- CoAl2O4 (space group Fd-3m, cubic), fixed CoNi2O4 cell: r2SCAN meta-GGA calculated bandgap 2.12 eV [observed: CoAl2O4 (Fd-3m): band gap = 3.9 eV (powder, nanostructure, diffuse reflectance)]
- HgGaSSe (space group P3m1, trigonal): PBE+D3(BJ) calculated bandgap 0.00 eV
- GeSi2O6 (space group C222, orthorhombic): DFT-LDA calculated bandgap 4.51 eV
- SiO2 (space group I41/amd): GGA-PBE calculated bandgap 5.82 eV [observed: SiO2 (amorphous): band gap = 9.3 eV (photoconductivity)]
- SrPbTiSnO6 (space group Pmm2): HSE06 hybrid DFT calculated bandgap 4.14 eV
- ordered Sn0.5Si0.5C (space group P-4m2, tetragonal), -0.5% (100) biaxial strain: GW (G₀W₀@PBE) calculated bandgap 1.67 eV
- PdAsSe (space group Immm, orthorhombic), 20 GPa: r2SCAN+rVV10 calculated bandgap 0.00 eV
- ordered Hf0.75Zr0.25O2 (space group Pmm2, orthorhombic): HSE03 calculated bandgap 5.89 eV
- ordered Sn0.2Si0.8C (space group P3m1, trigonal): HSE06@PBE calculated bandgap 1.72 eV
- YGe2TaO6 (space group Fm-3m, cubic): PBE0@PBE calculated bandgap 3.42 eV
- ordered GaSe0.5S0.5, sheet: HSE06 hybrid DFT calculated bandgap 2.95 eV
- PbSi5N8 (space group Pm): HSE06@PBE calculated bandgap 2.90 eV